DFT results

As measured, unstrained SrHfO3 (cubic perovskite, Pm-3m) has a band gap of 6.1 eV.
Task: estimate the mTASK result for tetragonal strontium hafnium oxide in #140 ((100) in-plane biaxial strain of +3%).
Answer: theoretical band gap 5.37 eV

Task: estimate the PBEsol result for Be$_3$ZnSe$_4$ in #215 (pressure: 8 GPa).
Answer: theoretical band gap 2.38 eV

Task: estimate the r²SCAN+rVV10+SOC result for Cu$_2$HgBrCl$_2$I in #1 (+1.6% (001) biaxial strain, out-of-plane dimension fixed).
Answer: theoretical band gap 0.55 eV

In experiments on Na2PdC2 (P-3m1), the smallest direct gap is 2.09 eV (powder, diffuse reflectance).
Q: What does HSE06 give for Na$_2$PdC$_2$ in #164?
A: The theoretical band gap is 1.54 eV.

Task: estimate the HISS result for Nb$_3$SeTe$_8$ in #12.
Answer: theoretical band gap 0.00 eV

Q: What does LDA give for In$_2$Al$_4$N$_3$As$_3$ in #156?
A: The theoretical band gap is 0.00 eV.

Q: What does sX-LDA give for HfSnO4 in Cmmm (at 7.5 GPa)?
A: The theoretical band gap is 4.54 eV.

Task: estimate the rev-vdW-DF2 result for Sn$_3$Pb$_6$Si in #160.
Answer: theoretical band gap 0.00 eV